Calculated properties

Crystal; Space group; Case; Functional; Calculated bandgap energy [eV]; observed
BaZrN2; #129; (100) face, t_film = 6.2 Å; GW (G₀W₀@r2SCAN); 2.2; bulk BaZrN2 (P4/nmm): band gap = 1.97 eV (polycrystal, optical absorption edge)
PbTe2; #58; -; DFT (PBEsol); 0.2; -
BaMgGa4; #191; -; HSE06 hybrid DFT; 0.0; -
TlCuHfS3; #63; -; sX-LDA; 1.5; -